Computed values

r²SCAN+rVV10 gives Cs3TeF (space group Pm-3m) a theoretical density of 4.70 g/cm³, a formation energy ΔEcp relative to the most competing phases of -50 meV atom⁻¹ and a cohesive energy of 3.12 eV atom⁻¹.
r2SCAN meta-GGA predicts that ZnIn2GeO6 (space group R3) has a ΔHf of -1.8 eV atom⁻¹.
r²SCAN+rVV10 gives IrSn3S (space group P4/nmm) a theoretical density of 8.63 g/cm³, a formation energy ΔEcp relative to the most competing phases of 125 meV atom⁻¹, a cohesive energy of 4.44 eV atom⁻¹ and a density of states at the Fermi level of 0.28 per eV per atom.
In experiments on PdSi (Pnma), the volume is 14.65 Å³/atom (diffraction). GGA-PBEsol gives orthorhombic PdSi a mean atomic volume of 15 Å³ per atom.
r2SCAN meta-GGA gives Pt15SiB16 (space group Cm) a mean atomic volume of 12 Å³ per atom.
RPBE predicts that the (100) surface of PdSO3 (space group P21/m) has a RPBE adsorption energy of H of 0.74 eV.
r²SCAN+rVV10 predicts that Rb4SBr2 (space group I41/amd) has a theoretical density of 3.21 g/cm³, a formation energy ΔEcp relative to the most competing phases of 51 meV atom⁻¹ and a cohesive energy of 2.95 eV atom⁻¹.
r²SCAN+rVV10 gives Ca15Bi32MgO64 (space group C2/m) a theoretical density of 7.38 g/cm³, a formation energy ΔEcp relative to the most competing phases of 28 meV atom⁻¹ and a cohesive energy of 4.56 eV atom⁻¹.
r2SCAN meta-GGA gives Ca2AgSi3 (space group Fmmm) a ΔHf of -0.5 eV atom⁻¹.
r²SCAN+rVV10 gives Sc3S2 (space group P63mc) a theoretical density of 3.41 g/cm³, a formation energy ΔEcp relative to the most competing phases of 22 meV atom⁻¹, a cohesive energy of 5.47 eV atom⁻¹ and a density of states at the Fermi level of 0.47 per eV per atom.
r²SCAN+rVV10 gives Zr2N (space group P42/mnm) a compression modulus of 187 GPa.
r2SCAN meta-GGA predicts that RuIr (space group P-6m2) has a net magnetic moment μ of 0.0 μB per atom.
r2SCAN meta-GGA gives Ti3Ru2 (space group P4/mmm) a theoretical density of 7.69 g/cm³, a formation energy ΔEcp relative to the most competing phases of 25 meV atom⁻¹, a cohesive energy of 5.99 eV atom⁻¹ and a density of states at the Fermi level of 0.63 per eV per atom.
r²SCANh predicts that TlGa28Al3O48 (space group P1) has a ΔHf of -2.2 eV atom⁻¹.
r²SCAN+rVV10 predicts that a (010) slab of Cs2NaGaP2 (space group Ibam) has an E_vac − E_VBM of 1.6 eV.
r²SCAN+U predicts that Li2CoTi4O4(AsO4)4 (space group P1) (remark: the magnetic order is undecided) has a net magnetic moment μ of 0.1 μB per atom.
r²SCAN+rVV10 predicts that Rb2NaSbCl6 (space group Fm-3m) has a mean atomic volume of 30 Å³ per atom.
r²SCAN+rVV10 gives a (11-20) slab of CdIn4Bi4S (space group R3m) a surface energy of 0.4 J m-2.
r²SCAN+rVV10 gives CsTmCdTe3 (space group Cmcm) a shear modulus of elasticity of 15 GPa and an E of 37 GPa.
In experiments on Na2CdGe2Se6 (Cc), the volume is 27.11 Å³/atom (296 K, diffraction). r²SCAN+rVV10 predicts that Na2CdGe2Se6 (space group Cc) has a mean atomic volume of 27 Å³ per atom.
r²SCAN+rVV10 gives Cs4ZrTe4 (space group P-1) a shear modulus of elasticity of 4 GPa and an E of 10 GPa.
r2SCAN meta-GGA gives the (210) surface of MgIn2GeN4 (space group Pmn21) a surface energy of 1.6 J m-2.
r2SCAN meta-GGA predicts that the P interstitial in TaW3 (space group Immm) has a P–host binding energy for a single guest atom of -3.83 eV, a change in cell volume induced by one extra phosphorus atom of 21.0 Å³ and a change in total magnetic moment of the cell on adding one P atom of 0.00 μB.
HSE06 with spin-orbit coupling predicts that Mg3MoO6 (space group R3) has a calculated band gap of 3.8 eV.
r²SCAN+rVV10 predicts that Pt3P2S8 (space group P-3m1) has a theoretical density of 4.88 g/cm³, a formation energy ΔEcp relative to the most competing phases of 53 meV atom⁻¹ and a cohesive energy of 4.21 eV atom⁻¹.
r²SCAN, against HSE06's band edges gives a Co-on-Ge substitution in Cu2CdGeTeS3 (space group Cm) a donor depth below Ec of 0.78 eV, an acceptor charge transition level referenced to the VBM of 0.43 eV and an ionisation energy of the defect's deepest level with respect to the closer band edge of 0.43 eV.
r2SCAN meta-GGA gives CaTiGeO5 (space group C2/c) a ΔHf of -2.9 eV atom⁻¹.
r2SCAN meta-GGA predicts that HfOsSi (space group P-62m) has a shear modulus of elasticity of 128 GPa and an E of 325 GPa.
r²SCAN+rVV10 gives a neutral Sn vacancy in Ca2Pt2Sn (space group C2/c) a change in total supercell magnetisation on introducing a vacancy of 0.00 μB.
Experiment gives BaPd(SeO3)2 (C2/c) a band gap of 2.15 eV (powder, diffuse reflectance absorption edge). HSE06 hybrid DFT predicts that BaPd(SeO3)2 (space group C2/c) has a calculated band gap of 3.4 eV.
GGA-PBEsol predicts that Ta5Ga2C3 (space group R-3m) has a theoretical density of 13.44 g/cm³, a formation energy ΔEcp relative to the most competing phases of 0 meV atom⁻¹ and a density of states at the Fermi level of 0.22 per eV per atom.
r²SCAN+rVV10 predicts that CaNi (space group R-3m) has a compression modulus of 35 GPa.